First-principles data

In$_{2}$Ga$_{2}$N$_{3}$As in #25, +0.5% biaxial strain in the (100) plane
functional: GFN1-xTB (tight binding)
strain energy E$_{s}$: 0.380 meV atom⁻¹
avg. in-plane stress (+ = tension): 0.722 GPa

β-Sn$_{3}$N$_{4}$ in #176
functional: mBJ
remark: doubtful
hole effective mass m$_{h}$* harmonically averaged over directions: 2.720 m₀

Sc$_{3}$In$_{2}$Al$_{3}$N$_{8}$ in #8
functional: PBE
hole effective mass m$_{h}$* harmonically averaged over directions: 0.505 m₀

CuTa$_{3}$O$_{8}$ in #59
functional: HSEsol
calculated band gap E$_{g}$: 1.78 eV

Sr$_{3}$CoRhO$_{6}$ in #15
functional: PBE+U
magnetic moment per atom: 0.18 Bohr magnetons per atom

BCT-ZnO
functional: LDA (VWN)
calculated band gap E$_{g}$: 0.74 eV
expt.: ZnO (hexagonal): band gap = 3.2 eV (300 K, direct)

Pt2Te3 in R-3m, +2.4% uniaxial strain along [0001]
functional: PBE+D3(BJ)
cell parameter a: 3.998 angstrom
lattice parameter c: 51.16 angstrom
density: 10.87 g/cm^3
mean nearest-neighbor separation: 2.663 angstrom
shortest center-to-vertex distance in the Pt coordination polyhedron: 2.618 angstrom
largest Pt–ligand distance in the first coordination shell: 2.734 angstrom
expt.: unstrained Pt2Te3 (rhombohedral, R-3m): a = 4.003, c = 50.89 Å (hexagonal axes)

SnPbGe$_{2}$ in #115
functional: vdW-DF-cx
calculated band gap E$_{g}$: 0.00 eV

hexagonal close-packed Ti, +5.4% shear strain between [0001] and [1-100]
functional: PBEsol
lowest optical phonon frequency at Γ (imaginary shown as negative): 122.7 cm^-1

CaTiMoO$_{6}$ in #149, +1% uniaxial strain along [0001]
functional: r2SCAN
average transverse strain: -0.158 %

CdS in #186, +1.5% biaxial strain in the (10-10) plane, other dimensions held
functional: PBEsol
hole effective mass m$_{h}$* harmonically averaged over directions: 0.286 m₀
avg. in-plane stress (+ = tension): 1.927 GPa
expt.: unstrained CdS (wurtzite, zincblende): hole mass = 0.8 m_e (300 K)

CsCNS in #62, +1% biaxial strain in the (001) plane
functional: PET-OMat-S (machine-learned potential)
cell volume per atom: 28.9 Å3/atom
expt.: unstrained CsCNS (Pnma): volume = 26.31 Å³/atom (diffraction)